Relaxed structures from a DFT study of Pd on Li's site in LiNbO3 (R3c)

They can include metastable forms and reference structures, such as a clean host or a free molecule. Learned potentials proposed many of the starting structures, and made any amorphous part.

A periodic cell (Li15Nb16O48Pd, charge +1, atomic moments summing to 1.9 μB), relaxed in r2SCAN with forces of up to 0.24 eV/Å left:
80
Lattice="-5.1376 -8.8986 0 -10.2753 0 0 -5.1376 -2.9662 -9.2559" pbc="T T T"
Li -7.731 -7.403 -9.253
Li -10.274 -2.986 -9.25
Li -12.815 -7.411 -9.244
Pd -5.135 -2.962 -9.154
Nb -17.914 -10.345 -8.556
Nb -12.899 -10.342 -8.556
Nb -15.416 -6.007 -8.559
Nb -10.273 -5.928 -8.547
O -14.542 -10.544 -7.669
O -17.269 -8.823 -7.668
O -12.155 -8.846 -7.669
O -14.424 -7.323 -7.662
O -9.27 -7.287 -7.675
O -11.955 -6.128 -7.678
O -6.81 -6.101 -7.674
O -9.605 -4.377 -7.677
O -11.862 -2.844 -7.665
O -9.359 -10.518 -7.647
O -14.706 -4.428 -7.647
O -6.76 -2.847 -7.64
Li -15.41 -8.904 -6.878
Li -10.271 -8.875 -6.946
Li -12.819 -4.462 -6.938
Li -7.733 -4.462 -6.939
Nb -12.837 -7.413 -6.225
Nb -7.706 -7.408 -6.23
Nb -10.278 -2.968 -6.225
Nb -5.135 -2.968 -6.171
O -16.094 -10.323 -5.358
O -13.835 -8.776 -5.356
O -8.697 -8.773 -5.366
O -16.308 -7.595 -5.353
O -11.157 -7.591 -5.357
O -13.527 -5.873 -5.365
O -8.388 -5.855 -5.367
O -11.271 -4.339 -5.358
O -8.598 -3.142 -5.364
O -10.965 -10.322 -5.344
O -6.114 -4.339 -5.333
O -13.729 -3.132 -5.341
Li -17.969 -10.368 -4.635
Li -12.85 -10.374 -4.638
Li -15.4 -5.947 -4.631
Li -10.271 -5.926 -4.648
Nb -15.411 -8.895 -3.913
Nb -10.275 -8.879 -3.929
Nb -12.824 -4.454 -3.927
Nb -7.718 -4.459 -3.926
O -11.94 -9.077 -3.06
O -4.248 -4.622 -3.059
O -7.016 -2.904 -3.057
O -4.15 -1.366 -3.056
O -6.818 -9.084 -3.048
O -9.579 -7.35 -3.038
O -14.732 -7.35 -3.045
O -11.858 -5.825 -3.034
O -6.73 -5.801 -3.045
O -9.396 -4.621 -3.047
O -12.163 -2.92 -3.049
O -9.284 -1.363 -3.036
Li -12.859 -7.444 -2.318
Li -7.681 -7.416 -2.321
Li -10.287 -2.955 -2.331
Li -5.141 -2.96 -2.318
Nb -10.271 -5.933 -1.633
Nb -5.112 -5.877 -1.643
Nb -7.678 -1.529 -1.643
Nb -2.625 -1.484 -1.642
O -13.442 -8.818 -0.791
O -6.182 -7.233 -0.79
O -11.197 -1.733 -0.782
O -8.388 -8.837 -0.728
O -11.247 -7.292 -0.718
O -13.742 -6.108 -0.72
O -8.609 -6.094 -0.716
O -10.96 -4.401 -0.727
O -5.826 -4.375 -0.736
O -3.574 -2.854 -0.739
O -8.696 -2.84 -0.722
O -6.018 -1.667 -0.736

A periodic cell (Li15Nb16O48Pd, charge +3), relaxed in r2SCAN with forces of up to 0.11 eV/Å left:
80
Lattice="-5.1376 -8.8986 0 -10.2753 0 0 -5.1376 -2.9662 -9.2559" pbc="T T T"
Li -7.772 -7.388 -9.243
Li -12.793 -7.35 -9.244
Li -10.245 -3.022 -9.249
Pd -5.131 -2.956 -9.028
Nb -17.82 -10.342 -8.6
Nb -12.93 -10.254 -8.594
Nb -15.462 -6.064 -8.592
Nb -10.27 -5.922 -8.532
O -9.409 -10.593 -7.756
O -14.738 -4.335 -7.754
O -6.661 -2.847 -7.75
O -14.502 -10.549 -7.651
O -12.16 -8.824 -7.658
O -9.264 -7.285 -7.67
O -11.957 -6.122 -7.675
O -6.819 -6.11 -7.667
O -9.597 -4.374 -7.669
O -11.836 -2.836 -7.664
O -17.289 -8.844 -7.645
O -14.433 -7.282 -7.644
Li -10.274 -8.871 -6.978
Li -7.718 -4.457 -6.983
Li -12.816 -4.444 -6.994
Li -15.404 -8.891 -6.817
Nb -12.831 -7.377 -6.203
Nb -7.729 -7.411 -6.204
Nb -10.257 -2.975 -6.205
Nb -5.131 -2.956 -6.118
O -16.071 -10.325 -5.359
O -8.729 -8.789 -5.372
O -13.84 -8.746 -5.36
O -16.323 -7.601 -5.351
O -13.529 -5.831 -5.364
O -8.567 -3.153 -5.362
O -10.993 -10.318 -5.336
O -11.162 -7.578 -5.324
O -8.389 -5.861 -5.333
O -6.095 -4.352 -5.327
O -11.264 -4.331 -5.333
O -13.717 -3.094 -5.328
Li -10.266 -5.924 -4.692
Li -12.894 -10.363 -4.639
Li -17.943 -10.325 -4.633
Li -15.385 -5.973 -4.64
Nb -15.405 -8.888 -3.915
Nb -10.299 -8.872 -3.917
Nb -7.697 -4.472 -3.922
Nb -12.805 -4.419 -3.92
O -6.818 -9.091 -3.062
O -14.734 -7.337 -3.054
O -9.262 -1.355 -3.056
O -11.945 -9.057 -3.008
O -9.58 -7.344 -3.022
O -11.847 -5.809 -3.019
O -6.728 -5.806 -2.999
O -9.383 -4.621 -3.022
O -4.228 -4.619 -3.032
O -12.144 -2.911 -3.003
O -7.016 -2.91 -3.034
O -4.153 -1.347 -3.03
Li -12.88 -7.42 -2.365
Li -7.66 -7.443 -2.356
Li -10.258 -2.908 -2.353
Li -5.128 -2.952 -2.295
Nb -10.267 -5.917 -1.698
Nb -5.072 -5.866 -1.647
Nb -7.689 -1.553 -1.647
Nb -2.638 -1.445 -1.643
O -13.616 -8.857 -0.719
O -8.384 -8.81 -0.739
O -6.059 -7.357 -0.722
O -11.255 -7.304 -0.738
O -13.721 -6.116 -0.727
O -8.585 -6.083 -0.729
O -10.975 -4.379 -0.734
O -5.807 -4.396 -0.72
O -8.718 -2.844 -0.737
O -3.562 -2.82 -0.728
O -6.047 -1.662 -0.717
O -11.14 -1.559 -0.716

A periodic cell (Li15Nb16O48Pd, charge -1), relaxed in r2SCAN with forces of up to 0.17 eV/Å left:
80
Lattice="-5.1376 -8.8986 0 -10.2753 0 0 -5.1376 -2.9662 -9.2559" pbc="T T T"
Li -12.812 -7.43 -9.233
Li -7.706 -7.384 -9.233
Li -10.302 -2.979 -9.233
Nb -10.27 -5.932 -8.56
Nb -17.988 -10.366 -8.518
Nb -12.855 -10.392 -8.516
Nb -15.393 -5.938 -8.516
O -14.545 -10.545 -7.652
O -17.273 -8.832 -7.652
O -9.27 -7.29 -7.67
O -11.95 -6.129 -7.675
O -9.602 -4.383 -7.671
O -9.367 -10.516 -7.617
O -12.159 -8.85 -7.641
O -14.422 -7.325 -7.649
O -6.803 -6.112 -7.643
O -14.7 -4.43 -7.615
O -6.766 -2.852 -7.61
O -11.863 -2.839 -7.64
Li -15.413 -8.899 -6.875
Li -10.274 -8.876 -6.917
Li -12.822 -4.463 -6.919
Li -7.723 -4.466 -6.918
Nb -5.138 -2.967 -6.266
Nb -12.855 -7.42 -6.223
Nb -7.696 -7.422 -6.224
Nb -10.274 -2.953 -6.225
O -10.964 -10.331 -5.358
O -8.711 -8.782 -5.366
O -13.521 -5.861 -5.367
O -8.393 -5.875 -5.356
O -11.265 -4.33 -5.354
O -6.122 -4.331 -5.357
O -8.594 -3.153 -5.359
O -13.744 -3.137 -5.352
O -16.075 -10.321 -5.328
O -13.846 -8.763 -5.329
O -16.314 -7.611 -5.328
O -11.168 -7.589 -5.35
Li -17.978 -10.373 -4.641
Li -12.852 -10.382 -4.637
Li -15.404 -5.939 -4.639
Li -10.274 -5.931 -4.602
Nb -10.28 -8.904 -3.933
Nb -7.695 -4.452 -3.932
Nb -12.843 -4.438 -3.932
Nb -15.412 -8.899 -3.825
O -6.929 -9.052 -3.152
O -11.961 -9.093 -3.079
O -14.651 -7.27 -3.148
O -6.7 -5.816 -3.076
O -12.163 -2.893 -3.075
O -9.249 -1.471 -3.14
O -9.602 -7.368 -3.041
O -11.855 -5.8 -3.042
O -9.369 -4.638 -3.045
O -4.243 -4.592 -3.04
O -6.989 -2.928 -3.037
O -4.177 -1.379 -3.033
Li -12.782 -7.411 -2.313
Li -7.746 -7.366 -2.311
Li -10.296 -3.028 -2.309
Li -5.133 -2.968 -2.27
Nb -10.277 -5.933 -1.584
Nb -5.095 -5.923 -1.647
Nb -7.713 -1.526 -1.643
Nb -2.594 -1.448 -1.644
Pd -15.433 -8.892 -1.032
O -13.301 -8.782 -0.767
O -6.306 -7.115 -0.763
O -11.228 -1.901 -0.755
O -8.408 -8.829 -0.71
O -11.23 -7.292 -0.697
O -13.72 -6.099 -0.709
O -8.629 -6.078 -0.689
O -10.975 -4.43 -0.697
O -5.786 -4.386 -0.731
O -8.695 -2.869 -0.711
O -3.574 -2.818 -0.725
O -6.043 -1.687 -0.725

A periodic cell (Li15Nb16O48Pd, atomic moments summing to 1 μB), relaxed in r2SCAN with forces of up to 0.17 eV/Å left:
80
Lattice="-5.1376 -8.8986 0 -10.2753 0 0 -5.1376 -2.9662 -9.2559" pbc="T T T"
Li -15.423 -11.852 -9.245
Pd -10.34 -11.782 -9.209
Li -12.825 -7.433 -9.244
Nb -17.981 -10.371 -8.556
Nb -15.407 -5.975 -8.569
Nb -10.274 -5.927 -8.556
Nb -12.817 -10.426 -8.53
O -14.548 -10.565 -7.687
O -12.148 -8.863 -7.674
O -17.284 -8.829 -7.684
O -14.42 -7.308 -7.67
O -9.269 -7.287 -7.677
O -11.953 -6.129 -7.685
O -6.805 -6.095 -7.674
O -14.728 -4.394 -7.671
O -9.608 -4.393 -7.665
O -11.887 -2.842 -7.66
O -9.398 -10.485 -7.63
O -6.938 -2.841 -7.364
Li -15.407 -8.914 -6.951
Li -10.274 -8.858 -6.92
Li -12.839 -4.457 -6.933
Li -7.768 -4.511 -6.875
Nb -10.272 -2.939 -6.253
Nb -12.836 -7.428 -6.242
Nb -7.691 -7.42 -6.249
Nb -5.173 -2.981 -6.201
O -16.106 -10.316 -5.357
O -13.83 -8.789 -5.366
O -8.683 -8.772 -5.364
O -16.296 -7.596 -5.362
O -11.149 -7.592 -5.371
O -13.524 -5.893 -5.372
O -8.38 -5.867 -5.372
O -11.279 -4.33 -5.375
O -13.75 -3.156 -5.355
O -10.935 -10.319 -5.323
O -6.101 -4.362 -5.306
O -8.64 -3.155 -5.318
Li -12.83 -10.384 -4.649
Li -15.398 -5.946 -4.631
Li -10.269 -5.915 -4.635
Li -12.848 -1.494 -4.643
Nb -12.809 -4.45 -3.954
Nb -15.41 -8.901 -3.918
Nb -10.259 -8.874 -3.936
Nb -7.714 -4.459 -3.922
O -11.93 -9.076 -3.088
O -6.726 -5.817 -3.054
O -4.242 -4.631 -3.065
O -12.165 -2.911 -3.066
O -6.99 -2.912 -3.068
O -4.138 -1.361 -3.055
O -6.811 -9.072 -3.043
O -14.721 -7.36 -3.05
O -9.576 -7.339 -3.039
O -11.854 -5.816 -3.05
O -9.386 -4.616 -3.042
O -9.273 -1.361 -3.039
Li -12.824 -7.435 -2.319
Li -7.693 -7.397 -2.304
Li -10.286 -2.954 -2.319
Li -5.119 -2.962 -2.332
Nb -5.112 -5.871 -1.664
Nb -7.657 -1.52 -1.65
Nb -10.255 -5.93 -1.604
Nb -2.615 -1.489 -1.64
O -13.296 -8.809 -0.814
O -6.242 -7.196 -0.82
O -11.196 -1.73 -0.796
O -8.395 -8.85 -0.711
O -11.237 -7.26 -0.693
O -13.744 -6.11 -0.729
O -8.629 -6.091 -0.691
O -10.962 -4.374 -0.733
O -5.824 -4.382 -0.741
O -3.559 -2.869 -0.743
O -8.684 -2.827 -0.716
O -5.981 -1.683 -0.747
Li -12.844 -4.454 0.001

A periodic cell (Li15Nb16O48Pd, charge +2, atomic moments summing to 1 μB), relaxed in r2SCAN with forces of up to 0.35 eV/Å left:
80
Lattice="-5.1376 -8.8986 0 -10.2753 0 0 -5.1376 -2.9662 -9.2559" pbc="T T T"
Li -7.751 -7.402 -9.251
Li -12.808 -7.392 -9.247
Li -10.269 -3.01 -9.249
Pd -5.148 -2.967 -9.095
Nb -17.859 -10.356 -8.597
Nb -15.448 -6.049 -8.595
Nb -12.922 -10.328 -8.537
Nb -10.277 -5.926 -8.54
O -9.421 -10.587 -7.765
O -14.748 -4.347 -7.758
O -14.557 -10.536 -7.662
O -17.294 -8.843 -7.66
O -12.169 -8.834 -7.669
O -14.437 -7.293 -7.652
O -9.269 -7.288 -7.676
O -11.961 -6.126 -7.68
O -6.816 -6.107 -7.674
O -9.608 -4.378 -7.67
O -11.859 -2.845 -7.664
O -6.791 -2.83 -7.599
Li -10.275 -8.887 -6.979
Li -12.839 -4.453 -6.968
Li -15.42 -8.894 -6.851
Li -7.741 -4.47 -6.939
Nb -12.833 -7.399 -6.215
Nb -7.72 -7.41 -6.219
Nb -10.271 -2.974 -6.213
Nb -5.152 -2.966 -6.144
O -16.089 -10.328 -5.354
O -13.838 -8.763 -5.361
O -8.714 -8.792 -5.381
O -16.319 -7.602 -5.355
O -13.532 -5.853 -5.373
O -8.595 -3.155 -5.352
O -10.972 -10.318 -5.343
O -11.156 -7.583 -5.345
O -8.39 -5.863 -5.349
O -6.101 -4.362 -5.329
O -11.276 -4.336 -5.347
O -13.734 -3.12 -5.347
Li -10.27 -5.921 -4.661
Li -17.962 -10.359 -4.636
Li -12.866 -10.373 -4.636
Li -15.394 -5.969 -4.625
Nb -15.408 -8.899 -3.914
Nb -10.28 -8.872 -3.932
Nb -7.701 -4.468 -3.919
Nb -12.815 -4.444 -3.921
O -11.932 -9.076 -3.054
O -6.818 -9.088 -3.054
O -7.003 -2.915 -3.059
O -14.732 -7.352 -3.05
O -9.576 -7.344 -3.031
O -11.846 -5.815 -3.033
O -6.728 -5.814 -3.013
O -9.386 -4.623 -3.031
O -4.239 -4.634 -3.043
O -12.156 -2.916 -3.022
O -9.266 -1.361 -3.049
O -4.146 -1.356 -3.042
Li -12.859 -7.443 -2.342
Li -7.668 -7.435 -2.318
Li -5.131 -2.968 -2.311
Li -10.271 -2.926 -2.341
Nb -10.247 -5.927 -1.663
Nb -5.091 -5.888 -1.641
Nb -7.677 -1.537 -1.645
Nb -2.644 -1.464 -1.647
O -13.444 -8.83 -0.788
O -8.389 -8.829 -0.724
O -11.241 -7.288 -0.723
O -6.103 -7.337 -0.743
O -13.726 -6.112 -0.734
O -8.592 -6.099 -0.725
O -10.974 -4.377 -0.743
O -5.814 -4.404 -0.725
O -8.707 -2.842 -0.732
O -3.558 -2.842 -0.732
O -6.015 -1.683 -0.736
O -11.164 -1.603 -0.741

A periodic cell (Li15Nb16O48Pd, charge +5, atomic moments summing to 1.7 μB), relaxed in r2SCAN with forces of up to 0.20 eV/Å left:
80
Lattice="-5.1376 -8.8986 0 -10.2753 0 0 -5.1376 -2.9662 -9.2559" pbc="T T T"
Li -7.782 -7.392 -9.254
Li -12.785 -7.349 -9.239
Li -10.257 -3.038 -9.243
Pd -5.139 -2.961 -9.035
Nb -17.804 -10.309 -8.58
Nb -12.955 -10.246 -8.589
Nb -15.449 -6.103 -8.581
Nb -10.275 -5.931 -8.515
O -9.417 -10.615 -7.763
O -6.645 -2.841 -7.754
O -14.522 -10.549 -7.65
O -12.162 -8.835 -7.651
O -9.255 -7.29 -7.67
O -11.964 -6.137 -7.674
O -6.815 -6.089 -7.67
O -9.613 -4.371 -7.666
O -14.77 -4.336 -7.749
O -11.868 -2.845 -7.669
O -17.266 -8.822 -7.639
O -14.43 -7.309 -7.632
Li -10.283 -8.875 -7.002
Li -12.818 -4.461 -6.991
Li -7.729 -4.459 -7.005
Li -15.399 -8.902 -6.794
Nb -12.839 -7.384 -6.199
Nb -7.726 -7.423 -6.208
Nb -10.255 -2.978 -6.208
Nb -5.131 -2.962 -6.093
O -16.072 -10.326 -5.36
O -8.728 -8.785 -5.362
O -13.519 -5.835 -5.355
O -8.572 -3.162 -5.357
O -10.998 -10.317 -5.328
O -13.845 -8.748 -5.35
O -16.33 -7.612 -5.342
O -11.16 -7.582 -5.32
O -8.399 -5.861 -5.336
O -6.091 -4.362 -5.312
O -11.267 -4.332 -5.326
O -13.718 -3.096 -5.31
Li -12.907 -10.372 -4.696
Li -17.943 -10.321 -4.674
Li -15.372 -5.992 -4.666
Li -10.28 -5.927 -4.711
Nb -7.723 -4.541 -3.956
Nb -15.41 -8.905 -3.913
Nb -10.332 -8.846 -3.944
Nb -12.776 -4.416 -3.931
O -6.826 -9.102 -3.053
O -9.264 -1.378 -3.055
O -11.964 -9.045 -2.987
O -14.732 -7.356 -3.044
O -9.585 -7.352 -3.017
O -11.836 -5.803 -3.014
O -6.734 -5.828 -2.986
O -9.374 -4.631 -3.01
O -4.216 -4.637 -3.017
O -12.138 -2.91 -2.979
O -6.993 -2.94 -3.049
O -4.186 -1.354 -3.04
Li -7.685 -7.457 -2.382
Li -12.868 -7.385 -2.404
Li -10.252 -2.942 -2.387
Li -5.117 -2.986 -2.305
Nb -7.623 -1.638 -1.752
Nb -10.27 -5.935 -1.694
Nb -5.076 -5.843 -1.682
Nb -2.732 -1.452 -1.709
O -13.706 -8.891 -0.7
O -8.368 -8.829 -0.713
O -6.037 -7.4 -0.72
O -11.273 -7.316 -0.736
O -13.736 -6.178 -0.72
O -8.58 -6.096 -0.733
O -10.962 -4.376 -0.733
O -5.804 -4.403 -0.718
O -8.726 -2.791 -0.712
O -3.57 -2.824 -0.727
O -6.051 -1.669 -0.721
O -11.138 -1.509 -0.707

A periodic cell (Li15Nb16O48Pd, charge +4, atomic moments summing to 0.9 μB), relaxed in r2SCAN with forces of up to 0.15 eV/Å left:
80
Lattice="-5.1376 -8.8986 0 -10.2753 0 0 -5.1376 -2.9662 -9.2559" pbc="T T T"
Li -7.763 -7.382 -9.241
Li -12.785 -7.35 -9.249
Li -10.246 -3.024 -9.248
Pd -5.126 -2.959 -9.052
Nb -17.806 -10.329 -8.596
Nb -12.936 -10.242 -8.596
Nb -15.44 -6.082 -8.587
Nb -10.268 -5.924 -8.52
O -9.41 -10.605 -7.776
O -14.737 -4.33 -7.764
O -6.639 -2.839 -7.767
O -12.151 -8.828 -7.654
O -9.251 -7.282 -7.67
O -11.956 -6.126 -7.674
O -6.807 -6.092 -7.676
O -9.601 -4.368 -7.668
O -11.841 -2.833 -7.663
O -14.5 -10.545 -7.649
O -17.273 -8.834 -7.646
O -14.426 -7.296 -7.637
Li -10.266 -8.872 -6.989
Li -7.714 -4.451 -6.992
Li -12.806 -4.446 -6.994
Li -15.399 -8.894 -6.807
Nb -12.829 -7.379 -6.198
Nb -7.719 -7.409 -6.206
Nb -10.249 -2.969 -6.204
Nb -5.122 -2.958 -6.116
O -16.062 -10.32 -5.356
O -8.72 -8.78 -5.369
O -13.834 -8.744 -5.352
O -16.315 -7.601 -5.351
O -13.517 -5.828 -5.363
O -8.56 -3.151 -5.363
O -10.983 -10.314 -5.341
O -11.152 -7.572 -5.324
O -8.381 -5.856 -5.334
O -6.085 -4.352 -5.325
O -11.257 -4.327 -5.326
O -13.709 -3.091 -5.327
Li -12.887 -10.364 -4.653
Li -17.937 -10.318 -4.657
Li -15.375 -5.975 -4.655
Li -10.255 -5.918 -4.703
Nb -15.404 -8.882 -3.91
Nb -10.316 -8.851 -3.935
Nb -7.695 -4.489 -3.933
Nb -12.785 -4.414 -3.929
O -6.822 -9.087 -3.066
O -14.729 -7.332 -3.056
O -11.946 -9.055 -3.002
O -9.58 -7.345 -3.02
O -11.843 -5.802 -3.012
O -6.723 -5.806 -2.992
O -9.374 -4.627 -3.02
O -4.219 -4.612 -3.034
O -12.133 -2.904 -2.993
O -7.011 -2.911 -3.04
O -9.262 -1.359 -3.049
O -4.162 -1.347 -3.04
Li -7.667 -7.437 -2.376
Li -10.245 -2.931 -2.38
Li -12.882 -7.424 -2.346
Li -5.133 -2.954 -2.304
Nb -10.268 -5.918 -1.701
Nb -5.05 -5.837 -1.669
Nb -7.667 -1.584 -1.67
Nb -2.691 -1.444 -1.69
O -13.641 -8.856 -0.737
O -8.367 -8.819 -0.724
O -6.038 -7.376 -0.734
O -11.257 -7.308 -0.74
O -13.718 -6.119 -0.721
O -8.579 -6.087 -0.731
O -10.964 -4.37 -0.736
O -5.799 -4.394 -0.718
O -8.716 -2.837 -0.727
O -3.56 -2.814 -0.728
O -6.04 -1.664 -0.719
O -11.122 -1.512 -0.729

A periodic cell (Li15Nb16O48Pd, atomic moments summing to 1 μB), relaxed in r2SCAN with forces of up to 0.21 eV/Å left:
80
Lattice="-5.1376 -8.8986 0 -10.2753 0 0 -5.1376 -2.9662 -9.2559" pbc="T T T"
Li -15.451 -11.839 -9.205
Li -12.842 -7.431 -9.247
Nb -12.83 -10.384 -8.55
Nb -15.415 -5.96 -8.556
Nb -17.986 -10.323 -8.518
Nb -10.295 -5.922 -8.536
O -14.512 -10.561 -7.664
O -17.261 -8.785 -7.661
O -12.169 -8.837 -7.664
O -14.441 -7.31 -7.65
O -9.288 -7.272 -7.65
O -11.974 -6.112 -7.663
O -14.697 -4.382 -7.691
O -9.607 -4.385 -7.661
O -11.865 -2.815 -7.653
O -9.34 -10.473 -7.578
O -6.799 -6.099 -7.643
O -6.755 -2.841 -7.628
Li -15.408 -8.91 -6.943
Li -10.293 -8.873 -6.925
Li -12.833 -4.429 -6.909
Li -7.71 -4.446 -6.935
Nb -5.146 -2.943 -6.265
Nb -12.87 -7.412 -6.239
Nb -7.708 -7.404 -6.234
Nb -10.279 -2.944 -6.235
O -16.11 -10.307 -5.355
O -10.968 -10.307 -5.376
O -11.177 -7.576 -5.361
O -13.546 -5.876 -5.355
O -8.39 -5.848 -5.36
O -11.281 -4.317 -5.361
O -6.129 -4.306 -5.354
O -13.757 -3.157 -5.356
O -13.851 -8.771 -5.343
O -8.695 -8.761 -5.347
O -16.317 -7.571 -5.323
O -8.611 -3.118 -5.347
Li -12.832 -10.364 -4.65
Li -12.861 -1.495 -4.663
Li -10.277 -5.899 -4.617
Li -5.149 -5.9 -4.605
Nb -10.306 -8.862 -3.96
Nb -15.445 -8.876 -3.923
Nb -12.847 -4.449 -3.927
Nb -7.712 -4.445 -3.939
O -11.968 -9.092 -3.102
O -9.387 -4.604 -3.075
O -12.202 -2.901 -3.061
O -4.212 -1.383 -3.075
O -6.845 -9.078 -3.036
O -14.73 -7.359 -3.025
O -9.599 -7.352 -3.043
O -11.851 -5.802 -3.035
O -6.719 -5.786 -3.046
O -4.258 -4.638 -3.047
O -7.036 -2.877 -3.039
O -9.335 -1.355 -3.015
Li -12.828 -7.414 -2.378
Li -7.703 -7.381 -2.301
Li -10.34 -2.998 -2.326
Li -5.171 -3 -2.323
Nb -2.734 -1.471 -1.665
Nb -10.245 -5.922 -1.601
Nb -5.134 -5.899 -1.596
Nb -7.709 -1.52 -1.637
O -13.202 -8.625 -0.851
O -6.153 -7.273 -0.757
O -3.658 -2.867 -0.759
O -8.433 -8.828 -0.729
O -13.752 -6.05 -0.685
O -8.561 -6.093 -0.741
O -10.954 -4.381 -0.731
O -5.857 -4.388 -0.718
O -8.678 -2.911 -0.731
O -11.395 -1.826 -0.695
O -6.067 -1.657 -0.697
O -11.164 -7.217 -0.636
Pd -9.969 -0.359 -0.541
Li -2.564 -4.408 -0.007

A periodic cell (Li15Nb16O48Pd, charge -1), relaxed in r2SCAN with forces of up to 0.18 eV/Å left:
80
Lattice="-5.1376 -8.8986 0 -10.2753 0 0 -5.1376 -2.9662 -9.2559" pbc="T T T"
Li -15.45 -11.811 -9.234
Li -12.804 -7.423 -9.234
Li -7.697 -7.345 -9.244
Nb -12.817 -10.411 -8.569
Nb -10.237 -5.89 -8.559
Nb -18.009 -10.353 -8.545
Nb -15.378 -5.924 -8.522
O -14.522 -10.527 -7.665
O -12.175 -8.854 -7.651
O -17.295 -8.828 -7.661
O -14.409 -7.321 -7.664
O -9.267 -7.269 -7.686
O -11.93 -6.112 -7.689
O -6.793 -6.091 -7.651
O -9.584 -4.356 -7.652
O -11.859 -2.812 -7.662
O -9.385 -10.506 -7.641
O -14.695 -4.427 -7.593
O -6.778 -2.856 -7.581
Li -12.818 -4.449 -6.96
Li -15.403 -8.882 -6.907
Li -10.278 -8.856 -6.924
Li -7.713 -4.446 -6.904
Nb -10.261 -2.896 -6.251
Nb -5.138 -2.945 -6.262
Nb -12.855 -7.413 -6.235
Nb -7.695 -7.397 -6.236
O -10.964 -10.308 -5.354
O -8.719 -8.754 -5.388
O -11.165 -7.577 -5.37
O -13.506 -5.842 -5.379
O -8.391 -5.847 -5.361
O -11.254 -4.291 -5.367
O -13.736 -3.098 -5.367
O -16.07 -10.284 -5.333
O -13.855 -8.732 -5.312
O -16.31 -7.573 -5.345
O -6.12 -4.303 -5.347
O -8.597 -3.112 -5.346
Li -15.397 -5.911 -4.666
Li -12.855 -10.336 -4.623
Li -7.706 -10.335 -4.645
Li -10.271 -5.92 -4.623
Nb -12.802 -4.391 -3.967
Nb -10.278 -8.879 -3.939
Nb -7.71 -4.409 -3.933
Nb -15.433 -8.859 -3.826
O -6.97 -9.002 -3.212
O -11.961 -9.061 -3.068
O -9.605 -7.329 -3.073
O -14.686 -7.249 -3.12
O -11.861 -5.769 -3.055
O -6.705 -5.768 -3.082
O -4.236 -4.54 -3.076
O -12.167 -2.848 -3.09
O -9.28 -1.388 -3.068
O -9.376 -4.609 -3.04
O -7.002 -2.882 -3.037
O -4.162 -1.337 -3.036
Li -7.748 -7.293 -2.356
Li -12.802 -7.396 -2.315
Li -10.289 -2.991 -2.325
Li -5.104 -2.907 -2.296
Nb -5.072 -5.803 -1.689
Nb -10.287 -5.927 -1.593
Nb -7.682 -1.484 -1.617
Nb -2.559 -1.37 -1.642
Pd -15.735 -8.906 -0.897
O -13.447 -8.794 -0.765
O -6.259 -6.992 -0.764
O -5.779 -4.29 -0.775
O -11.169 -1.978 -0.81
O -8.5 -8.783 -0.728
O -11.284 -7.294 -0.739
O -13.733 -6.07 -0.726
O -8.637 -6.072 -0.711
O -10.971 -4.455 -0.669
O -8.665 -2.835 -0.703
O -3.549 -2.755 -0.712
O -6.032 -1.605 -0.708

A periodic cell (Li15Nb16O48Pd, charge -1), relaxed in r2SCAN with forces of up to 0.16 eV/Å left:
80
Lattice="-5.1376 -8.8986 0 -10.2753 0 0 -5.1376 -2.9662 -9.2559" pbc="T T T"
Li -15.454 -11.835 -9.209
Li -12.807 -7.479 -9.209
Li -7.673 -7.379 -9.206
Nb -12.751 -10.487 -8.591
Nb -18.011 -10.396 -8.52
Nb -15.363 -5.955 -8.492
Nb -10.232 -5.924 -8.528
O -14.505 -10.597 -7.651
O -9.261 -7.306 -7.657
O -11.921 -6.155 -7.657
O -9.386 -10.55 -7.617
O -17.293 -8.866 -7.638
O -12.166 -8.913 -7.631
O -14.395 -7.362 -7.647
O -6.784 -6.125 -7.627
O -9.571 -4.41 -7.612
O -11.857 -2.85 -7.642
O -14.683 -4.472 -7.54
O -6.803 -2.895 -7.457
Li -15.383 -8.93 -6.963
Li -10.278 -8.907 -6.905
Li -12.793 -4.476 -6.904
Li -7.713 -4.509 -6.842
Nb -10.226 -2.901 -6.252
Nb -12.834 -7.46 -6.227
Nb -7.685 -7.436 -6.211
Nb -5.135 -2.988 -6.215
O -11.247 -4.324 -5.356
O -16.077 -10.315 -5.323
O -10.935 -10.334 -5.31
O -13.837 -8.789 -5.299
O -8.691 -8.786 -5.345
O -16.29 -7.595 -5.328
O -11.151 -7.618 -5.347
O -13.493 -5.903 -5.347
O -8.373 -5.879 -5.335
O -6.102 -4.343 -5.29
O -13.717 -3.138 -5.337
O -8.598 -3.148 -5.3
Li -10.256 -5.951 -4.605
Li -15.378 -5.932 -4.645
Li -7.681 -1.483 -4.605
Li -2.562 -1.48 -4.604
Nb -12.749 -4.421 -3.966
Nb -15.404 -8.892 -3.86
Nb -10.264 -8.906 -3.906
Nb -7.707 -4.442 -3.897
O -6.899 -9.046 -3.143
O -9.582 -7.355 -3.054
O -14.7 -7.32 -3.05
O -4.214 -4.576 -3.067
O -12.161 -2.887 -3.053
O -11.944 -9.089 -3.03
O -11.848 -5.812 -3.03
O -6.694 -5.796 -3.049
O -9.372 -4.639 -3.003
O -7.003 -2.903 -3.012
O -9.294 -1.389 -3.009
O -4.131 -1.36 -3.009
Li -12.803 -7.431 -2.29
Li -7.718 -7.328 -2.339
Li -10.275 -3.01 -2.298
Li -5.091 -2.922 -2.29
Nb -5.04 -5.784 -1.685
Nb -10.276 -5.97 -1.562
Nb -7.677 -1.509 -1.581
Nb -2.548 -1.403 -1.6
O -5.782 -4.309 -0.756
O -11.142 -2.031 -0.794
Pd -5.573 -8.946 -0.656
O -13.483 -8.838 -0.732
O -8.542 -8.819 -0.719
O -11.294 -7.336 -0.714
O -6.213 -7.008 -0.744
O -13.724 -6.098 -0.7
O -8.628 -6.122 -0.683
O -8.648 -2.872 -0.672
O -3.534 -2.79 -0.682
O -6.023 -1.634 -0.674
O -10.958 -4.504 -0.627
